crystal	space group	case	functional	remark	net spin moment [μ_B/atom]	measured
LiMnZrS4	Imma, #74	-	hybrid DFT (HSE06)	-	0.57	-
TiMoCo3Pt3	P-4m2, #115	-	WC	-	0.35	-
La2CrAlO6	P4/mmm	on the lattice of Ac2CrAlO6	AM05	-	0.30	-
FePd7	Fm-3m, #225	+0.75% biaxial strain in the (110) plane	DFT (LDA)	-	0.62	-
BaMn2F6	P-31m	spins parallel	DFT-PBEsol	-	1.11	-
CoNi	Pmma, #51	-	DFT (r2SCAN)	-	1.32	CoNi (Fm-3m): saturation moment per atom 1.2 μB (extrapolated to 0 K and infinite field, magnetic induction)
TiAu2	I4/mmm	-0.75% biaxial strain in the (110) plane	DFT (r2SCAN)	-	0.17	-
Ru7Al2	P-3m1	-	BEEF-vdW	-	0.19	-
Pd2Pt3Ni2	I4mm	-	DFT-PBEsol	-	0.28	-
MnFe5Ni2	P42/mmc	-	DFT-PBEsol	-	1.81	-
Fe4B3	C2/c, #15	-	r2SCAN+rVV10	-	1.14	-
MnCo3	P6_3/mmc, #194	on the lattice of WCo3	DFT-PBEsol	doubtful	0.02	unstrained Co0.75Mn0.25 (alloy, Fm-3m): saturation moment per atom 0.5 μB (magnetisation)
TiScBr6	R-3, #148	-	optB88-vdW	-	0.12	-
Y2Co4In3	P-3m1, #164	-	PBEsol+SOC	-	0.34	-
ScInGaTiO6	R3	-	DFT (LDA)	-	0.09	-
CuTaVO6	P1, #1	-	DFT-PBEsol	not the ground state	0.11	-